Calculations on Cd2Pb2SeS3 in C2, monoclinic with PET-MAD-S 1.6 (machine-learned potential) yield an enthalpy of formation of -0.68 eV atom⁻¹.
Calculations on CaPd2Al in Pmmn, orthorhombic with PBEsol yield an atomic volume of 19.5 A^3/atom.
Calculations on YCuGa5 in P4/mmm with HSEsol yield a density of electronic states g(E) within roughly 0.2 eV on either side of the Fermi level of 0.288 states/eV per atom.
With r2SCAN, we obtain for Y2O3 in R-3c, rhombohedral an atomic volume of 14.6 A^3/atom. Experimentally, Y2O3 (Ia-3) has a volume of 14.81 Å³/atom (diffraction).
With r2SCAN, we obtain for MnRh2Ga in Fm-3m, cubic an enthalpy of formation of -0.69 eV atom⁻¹.
With TM, we obtain for Ta2NbRu6Pt3 in C2/m, monoclinic a density of electronic states g(E) within roughly 0.4 eV on either side of the Fermi level of 0.713 states/eV per atom.
Calculations on BaMg2O3 in Immm, orthorhombic (under 8 GPa pressure) with r2SCAN+D3(BJ) yield an atomic volume of 12.3 A^3/atom.
With MACE-MPA-0 (machine-learned potential), we obtain for enargite Cu3AsS4 ((100) plane strained biaxially by -0.5%) (remark: without LO-TO splitting) a highest phonon wavenumber at q = 0 (without LO–TO splitting) of 298 1/cm.
With SCAN, we obtain for Au2Pb2BiSb in P-4m2, tetragonal (remark: doubtful: it includes the strain energy of another functional's geometry) a formation energy referenced to the F-43m phases of AuPbSb and AuPbBi of -2.180 meV/atom.
With HSE06, we obtain for cubic BaZrO3 in Pm-3m (+4.5% shear strain between [110] and [001]) a theoretical smallest valence-to-conduction band gap at the same k-point of 4.647 eV. Experimentally, unstrained BaZrO3 (cubic perovskite, Pm-3m) has a smallest direct gap of 4.89 eV (UV-visible transmittance).
With rSCAN, we obtain for HfAgGa2 in P4/mmm, tetragonal an atomic volume of 17.1 A^3/atom.
Calculations on NaAl2S3I in Cm with PBEsol+D3(BJ) yield a theoretical smallest valence-to-conduction band gap at the same k-point of 2.359 eV.
Calculations on MnCoTe in F-43m (-3% uniaxial strain along [111]) with r2SCAN yield a lowest q = 0 optical phonon frequency ν_opt (minus sign if imaginary) of 186.6 1/cm.
With PBEsol, we obtain for ordered RbSe0.75S0.25 in P3m1, trigonal a lowest q = 0 optical phonon frequency ν_opt (minus sign if imaginary) of 37.64 1/cm.
With HLE16, we obtain for In2Ga2SeS3 in Pm, monoclinic an average electron effective mass of 0.76 m0.
Calculations on monoclinic ZrMo2O8 in C2/c, monoclinic (-1.6% [010] uniaxial strain) with r2SCAN yield an ε(0) of 13.7.